Simulation summary

| compound | space group | system | theory | result | expt. |
|---|---|---|---|---|---|
| CdZnTe2 | I-42d | - | DD-RSH-CAM with spin-orbit coupling | computed band gap Eg 1.98 eV | - |
| Cd3Zn2TeSe4 | Cm | - | r²SCAN+rVV10 | G 19 GPa; Young's modulus 50 GPa | - |
| DyPd4P2 | P42/mnm | - | r²SCAN | average volume per atom 15.9 Å^3/atom | - |
| Li2NiOF2 | P4/nmm | - | r²SCAN+rVV10 | compression modulus 118 GPa | - |
| CuVO(SeO3)2 | P21/c | - | r²SCAN+U+rVV10 | G 26 GPa; Young's modulus 65 GPa | - |
| LiBiSiO4 | Pnma | (011) surface | r²SCAN | E_vac − E_VBM 5.99 eV | - |
| Tm2AlSi2 | Immm | - | r²SCAN | compression modulus 99 GPa | - |
| Rb2Nb3F9 | C2/m | - | r²SCAN | E_form -3.03 eV/atom | - |
| Mn2Fe3Al4 | C2/m | - | r²SCAN | weighted surface energy of the Wulff shape 1.83 J/m2; Wulff area fraction of the main facet family 30 %; particle flatness (Wulff model) 1.02; elongation of the equilibrium crystal habit 1.1; sphericity Ψ of the equilibrium particle shape 0.93; nanoparticle formation energy (size 5 nm) -0.008 eV/atom | - |
| Mg2Ag6Ga | P42/mnm | - | r²SCAN+rVV10 | net magnetic moment μ 0.00 μB/atom | - |
| La3BiSe6 | Pnnm | - | r²SCANh | E_form -1.91 eV/atom | - |
| CuCd2InSe4 | I-42m | - | r²SCAN | computed band gap Eg 0.29 eV | CuCd2InSe4 (alloy, F-43m): band gap = 1.05 eV |